At the hybrid DFT (HSE06) level, Li2MgSiTe4 (I-4) shows a calculated bandgap energy of 2.57 eV.

At the DFT (PBEsol) level, Sc3BN (R-3m) shows a calculated bandgap energy of 0.00 eV.

At the hybrid DFT (HSE06) level, WTiMgBa3O9 (P6_3mc) shows a calculated bandgap energy of 4.44 eV.

According to DFT-LDA, pyrite-type CuTe2 has a calculated bandgap energy of 0.00 eV. In experiments on it, the band gap is 0 eV (a metal, no gap).

At the HSE06+D3 level, SnGa2ZnAs4 (I-42m) shows a calculated bandgap energy of 1.19 eV.

At the hybrid DFT (HSE06) level, Al2GeSe (Pmc2_1) shows a calculated bandgap energy of 1.39 eV.

According to hybrid DFT (HSE06), Ta3Y2SmO12 (P2/c) (remark: 4f levels left out) has a calculated bandgap energy of 5.67 eV.

According to DFT (r2SCAN), Mg3Li12Si4 (I-43d) has a calculated bandgap energy of 0.00 eV.

According to hybrid DFT (HSE06), TeSe2 (P-1) has a calculated bandgap energy of 0.66 eV.

According to hybrid DFT (HSE06), TaLi4H9 (R3) has a calculated bandgap energy of 4.36 eV.

According to r2SCANh, LaAsS (Pnma) has a calculated bandgap energy of 0.88 eV.

According to hybrid DFT (HSE06), Pb2TeSe (I4_1/amd) has a calculated bandgap energy of 0.77 eV. When PbSe0.5Te0.5 (alloy, Fm-3m) is measured, the band gap is 0.3 eV (300 K, optical gap).

According to HSE06+D3, AgGe2P3 (Cmc2_1) has a calculated bandgap energy of 0.92 eV.

At the r2SCAN+rVV10 level, LaY3Rh3PtSbTe3 (R3m) shows a calculated bandgap energy of 0.50 eV.

At the r2SCAN+rVV10 level, NdOBr (P4/nmm) (remark: 4f levels left out) shows a calculated bandgap energy of 4.90 eV.

At the hybrid DFT (HSE06) level, Sn(C2H6)(HF)2F2·2H2O (P1) shows a calculated bandgap energy of 5.95 eV.

According to DD-RSH-CAM, SiC (P4_2/mnm) has a calculated bandgap energy of 3.25 eV. In experiments on SiC (4H, P63mc), the band gap is 3.23 eV (approximate).

At the hybrid DFT (HSE06) level, antiperovskite AuK3O shows a calculated bandgap energy of 1.47 eV.

At the r2SCAN+rVV10 level, AlYS3 (Ama2) shows a calculated bandgap energy of 2.68 eV.

At the DFT (r2SCAN) level, IrLuGe (Pnma) shows a calculated bandgap energy of 0.00 eV.

According to DFT (r2SCAN), YTa2NbO6 (Cmcm) has a calculated bandgap energy of 1.56 eV.

At the hybrid DFT (HSE06) level, chalcopyrite SnMgP2 shows a calculated bandgap energy of 2.10 eV.

According to DFT (r2SCAN), Y3Al3O11C (P6_3/mcm) (without spin polarization) has a calculated bandgap energy of 4.10 eV.

According to hybrid DFT (HSE06), M′-type TaSmO4 (remark: 4f levels left out) has a calculated bandgap energy of 5.63 eV. Measurements on TaSmO4 (monoclinic) find an optical gap of 3.68 eV (diffuse reflectance).